{"formula": "Lu2SnTe", "sg": "I-42d", "xc": "DFT (LDA)", "remark": "doubtful: it includes the strain energy of another functional's geometry", "formation energy from the elements [eV/atom]": -0.28}
{"formula": "tetragonal LaCrCl5F", "sg": "I4mm, no. 107", "xc": "RS-DDH", "highest spin moment of any atom [μB]": 2.621}
{"formula": "InSb2Te4", "sg": "R-3m", "case": "sheet, 1 layer", "xc": "DFT (LDA)", "remark": "doubtful", "DOS near EF (about ±0.2 eV) [states/eV per atom]": 0.521}
{"formula": "tetragonal Ni5SbGe2S8", "sg": "I-4m2, no. 119", "case": "dopants far apart", "xc": "DFT (r2SCAN)", "lattice parameter along the a axis [Å]": 7.420, "lattice constant c [Å]": 20.93, "shortest Sb···Sb pair distance d_min [Å]": 6.414}
{"formula": "tetragonal La-Ni-Cu-Al compound LaNiCuAl2 (100) surface", "sg": "P4/nmm, no. 129", "case": "8.4 Å thick film", "xc": "DFT (r2SCAN)", "DOS near EF (about ±0.2 eV) [states/eV per atom]": 0.658}
{"formula": "triclinic Co4Sb4TeS3", "sg": "P1, no. 1", "xc": "DFT (r2SCAN)", "volume [Å^3/atom]": 18.0}
{"formula": "rhombohedral Mo2S3Se", "sg": "R3m, no. 160", "case": "As_Se (site 1 of 2), substituted fraction x = 1/6", "xc": "r2SCAN+D3(BJ)", "substitution energy [eV]": 1.54}
{"formula": "Ag3CuCo2Sn2", "sg": "R-3m", "case": "neutral Cu-on-Co antisite, 32-atom cell", "xc": "DFT (r2SCAN)", "DOS near EF (about ±0.4 eV) [states/eV per atom]": 0.408, "spin polarization near EF [%]": -35.20}
{"formula": "La4Ag2O", "sg": "I4/mmm", "case": "neutral H interstitial, 35-atom cell", "xc": "DFT (PBEsol)", "DOS near EF (about ±0.4 eV) [states/eV per atom]": 0.853}
{"formula": "monoclinic zirconium aluminum carbide Zr6AlC4", "sg": "P21/m, no. 11", "case": "V_Al[0], supercell size: 44 atoms, reference: pure elements", "xc": "DFT (r2SCAN)", "formation energy [eV]": 2.24}
{"formula": "tetragonal Ti-Au compound Ti2Au", "sg": "I4/mmm, no. 139", "xc": "r2SCAN-L", "formation energy from the elements [eV/atom]": -0.31}
{"formula": "cubic W-Ir compound WIr3", "sg": "Pm-3m, no. 221", "xc": "DFT (PBEsol)", "DOS near EF (about ±0.4 eV) [states/eV per atom]": 0.744}
{"formula": "tetragonal Ca-Co-In compound CaCo4In6 (001) surface", "sg": "I-42m, no. 121", "case": "9.5 Å thick film", "xc": "DFT (r2SCAN)", "DOS near EF (about ±0.2 eV) [states/eV per atom]": 0.566, "highest spin moment of any atom [μB]": 1.722}
{"formula": "orthorhombic calcium lanthanum silver silicide CaLaAgSi3", "sg": "Fmmm, no. 69", "case": "Si_i[0], supercell size: 24 atoms, reference: pure elements", "xc": "r2SCAN+SOC", "formation energy [eV]": 2.20}
{"formula": "FeSi-type PtAl", "case": "Ir_Pt, substituted fraction x = 1/16", "xc": "DFT (PBEsol)", "substitution energy [eV]": 0.74}
{"formula": "Zr6CuGe2", "sg": "P-62m", "xc": "vdW-DF2", "DOS near EF (about ±0.4 eV) [states/eV per atom]": 1.156}
{"formula": "orthorhombic Sr-Pt-Zn compound Sr2PtZn (010) surface", "sg": "Amm2, no. 38", "case": "4.4 Å thick film", "xc": "DFT (PBEsol)", "vacuum work function [eV]": 2.55}
{"formula": "trigonal Zr-Pt-Cu-Al compound Zr3PtCu2Al3", "sg": "P31m, no. 157", "case": "V_Zr[0], supercell size: 27 atoms, reference: pure elements", "xc": "DFT (LDA)", "remark": "doubtful: it includes the strain energy of another functional's geometry", "formation energy [eV]": 3.94}
{"formula": "tetragonal scandium vanadium rhodium boride Sc2VRh5B2", "sg": "P4/mbm, no. 127", "case": "neutral antisite vanadium on the Rh sublattice (14-fold site), supercell size: 40 atoms, reference: pure elements", "xc": "MACE-MPA-0 (machine-learned potential)", "formation energy [eV]": 1.14}
{"formula": "tetragonal rubidium potassium niobium oxide Rb2KNbO4", "sg": "I-42m, no. 121", "case": "V_K[0], supercell size: 40 atoms, reference: pure elements", "xc": "optB88-vdW", "remark": "doubtful: it includes the strain energy of another functional's geometry", "formation energy [eV]": 4.21}
{"formula": "tetragonal Ti-Sn compound Ti8Sn", "sg": "I4/mmm, no. 139", "case": "V_Ti[0] (next to 1 Sn and 11 Ti), 27-atom simulation cell, Sn-rich chemical potentials", "xc": "PET-OMAD-S (machine-learned potential)", "formation energy [eV]": 2.05}
{"formula": "tetragonal Ca-Mg-La compound CaMgLa2", "sg": "P4/mmm, no. 123", "xc": "r2SCAN+D3(BJ)-ATM", "formation energy from the elements [eV/atom]": -0.02}
{"formula": "Ca5As4P4", "sg": "C2/m", "xc": "hybrid DFT (HSE06)", "formation energy from the elements [eV/atom]": -0.98}
{"formula": "tetragonal barium platinum gold arsenide BaPtAuAs2", "sg": "P4/nmm, no. 129", "case": "N_i[0], supercell size: 30 atoms, reference: pure elements", "xc": "DFT (r2SCAN)", "formation energy [eV]": 2.11}
{"formula": "monoclinic Sr2SO5", "sg": "C2, no. 5", "xc": "DFT (r2SCAN)", "me* [mₑ]": 1.37}
{"formula": "Pb2SSe", "sg": "P4/nmm", "case": "(100) surface, 13.0 Å film", "xc": "HSE03", "theoretical bandgap energy [eV]": 1.38, "measured": "bulk PbS0.5Se0.5 (alloy, Fm-3m): band gap = 0.33 eV (300 K)"}
{"formula": "Fe2PtNi5", "sg": "R3m", "case": "Ru substituting for Fe (next to 6 Fe and 6 Ni), 25% Ru", "xc": "DFT (PBEsol)", "DOS near EF (about ±0.4 eV) [states/eV per atom]": 1.327, "spin polarization near EF [%]": -40.95, "net magnetic moment of the simulation cell (spin only) [μB]": 13.96, "highest spin moment of any atom [μB]": 2.715}
{"formula": "tetragonal Zr-Co-Ni compound Zr4CoNi", "sg": "I422, no. 97", "case": "V_Ni[0], 24-atom simulation cell", "xc": "DFT (r2SCAN)", "mean radial shift ⟨Δr⟩ of the defect's first neighbours (negative if inward) [Å]": 0.012, "maximum atomic displacement in the host lattice [Å]": 0.075}
{"formula": "monoclinic zirconium tantalum sulfide Zr2TaS6", "sg": "C2/m, no. 12", "xc": "TM", "DOS near EF (about ±0.2 eV) [states/eV per atom]": 0.340}
{"formula": "Sr2PdGa3", "sg": "P-6m2", "xc": "PET-MAD-S 1.6 (machine-learned potential)", "G_Hill [GPa]": 28.97, "E_Hill [GPa]": 73.30, "elastic modulus C11 [GPa]": 109.6, "elastic modulus C12 [GPa]": 42.01, "elastic modulus C13 [GPa]": 29.22, "elastic modulus C33 [GPa]": 66.62}
{"formula": "rosiaite-type manganese antimonate (11-20) surface", "case": "7.8 Å thick film", "xc": "LDA+U", "highest spin moment of any atom [μB]": 4.654}
{"formula": "Pb2GeBr6", "sg": "P-31m", "case": "sheet, 4 layers", "xc": "SG4", "ionisation energy [eV]": 6.05}